Computed values

r2SCAN+D3(BJ)+SOC gives SrAuIn$_{3}$ (space group I4mm, #107) a mean atomic volume of 25.7 Å^3/atom. HSE06 hybrid DFT predicts that TaIn2 (space group P6222) has a mean atomic volume of 20.8 Å^3/atom. rigid-ion Morse (force field) gives Ba2Sc2O5 (space group P4/mmm) a mean atomic volume of 15.9 Å^3/atom. r2SCAN+D3(BJ) gives SnBr2I2 (space group C2/c) (at 0.5 GPa) a mean atomic volume of 39.0 Å^3/atom. DFT (PBEsol) gives Co$_{2}$Ni$_{2}$AgAl$_{5}$ (space group P2/m, #10) (6 GPa) a mean atomic volume of 11.9 Å^3/atom. DFT (PBEsol) predicts that ordered W$_{0.25}$Mo$_{0.75}$ (space group P2/m, #10) (uniaxial strain ∥ [001]: +1.5%) has a mean atomic volume of 15.5 Å^3/atom. DFT (PBEsol) gives Zr$_{3}$Pd$_{3}$Al$_{2}$Ga (space group Ama2, #40) a mean atomic volume of 17.3 Å^3/atom. SevenNet-l3i5 (machine-learned potential) predicts that In$_{4}$SiS$_{4}$ (space group Cc, #9) has a mean atomic volume of 27.0 Å^3/atom. DFT (PBEsol) predicts that ordered Nb$_{3}$Al$_{0.5}$Ga$_{0.5}$ (space group Pm$\bar{3}$, #200) has a mean atomic volume of 16.9 Å^3/atom. r2SCAN meta-GGA predicts that MgAuP (space group P6$_{3}$/mmc, #194) (8 GPa) has a mean atomic volume of 16.7 Å^3/atom. DFT (PBEsol) predicts that RuFe$_{3}$Zn$_{4}$ (space group P4/mmm, #123) has a mean atomic volume of 12.4 Å^3/atom. DFT (PBEsol) gives Zr$_{2}$MnRh (space group P4/mmm, #123) (67% unlike-species pairs, P4/mmm ordering) a mean atomic volume of 16.4 Å^3/atom. MACE-MPA-0 (machine-learned potential) predicts that Pt$_{2}$GaSi (space group P2$_{1}$/m, #11) has a mean atomic volume of 15.8 Å^3/atom. r2SCAN meta-GGA gives Ti3VCr2N2 (space group P-3m1) (remark: doubtful) a mean atomic volume of 12.6 Å^3/atom. r2SCAN meta-GGA predicts that BaCaBiBr (space group R$\bar{3}$m, #166) (uniaxial strain ∥ [1$\bar{1}$00]: -3%) has a mean atomic volume of 39.5 Å^3/atom. DFT (PBEsol) predicts that MgMoF6 (space group Fm-3m) has a mean atomic volume of 15.1 Å^3/atom. EAM (force field) gives TiMoCo$_{6}$ (space group P$\bar{6}$m2, #187) a mean atomic volume of 12.4 Å^3/atom. r2SCAN meta-GGA gives NbW$_{2}$Ge$_{2}$Si$_{4}$ (space group Fmm2, #42) a mean atomic volume of 14.3 Å^3/atom. r2SCAN+rVV10 predicts that NbZrSTe$_{3}$ (space group P3m1, #156) has a mean atomic volume of 26.7 Å^3/atom. Experiment gives NaSb (P21/c) a volume of 29.80 Å³/atom (diffraction). PET-OMAD-S (machine-learned potential) gives NaSb (space group P2$_{1}$/c, #14) a mean atomic volume of 29.2 Å^3/atom. r2SCAN meta-GGA predicts that IrCo$_{2}$NiAl$_{4}$ (space group R$\bar{3}$m, #166) has a mean atomic volume of 12.2 Å^3/atom. r2SCAN meta-GGA predicts that wolframite-type ScTaO$_{4}$ (uniaxial strain ∥ [010]: +2.4%) has a mean atomic volume of 11.8 Å^3/atom. PET-OMat-S (machine-learned potential) predicts that VGe$_{2}$ (space group I4/mmm, #139) has a mean atomic volume of 14.9 Å^3/atom. DFT (PBEsol) gives Cu4 Ge2 S1 Se4 Te1 (space group Cm) ((010) biaxial strain, ε = -1%) a mean atomic volume of 21.2 Å^3/atom. HISS predicts that VCo$_{5}$Al$_{2}$ (space group R$\bar{3}$m, #166) (remark: doubtful: the run may have ended in a false, metastable or unconverged electronic or spin state) has a mean atomic volume of 13.4 Å^3/atom. HSE06 hybrid DFT gives FrRb2TaTe4 (space group I-42m) a mean atomic volume of 47.0 Å^3/atom. DFT (PBEsol) predicts that RbCl$_{3}$ (space group R$\bar{3}$m, #166) has a mean atomic volume of 42.5 Å^3/atom. rMS-RPBEl predicts that Nb$_{5}$Pd$_{2}$ (space group I4/mmm, #139) has a mean atomic volume of 17.0 Å^3/atom. r2SCAN meta-GGA gives Zn3Cu2O5 (space group Immm) a mean atomic volume of 10.1 Å^3/atom. r2SCAN meta-GGA gives In$_{2}$Al$_{3}$As$_{4}$Bi (space group I$\bar{4}$m2, #119) a mean atomic volume of 26.7 Å^3/atom. DFT (PBEsol) predicts that Pb$_{2}$Sn$_{2}$S$_{3}$Te (space group Pmm2, #25) (uniaxial strain ∥ [100]: -3.6%) has a mean atomic volume of 26.5 Å^3/atom. r2SCAN meta-GGA predicts that Cu7S5SeTe (space group R3m) (at 3 GPa) has a mean atomic volume of 17.9 Å^3/atom.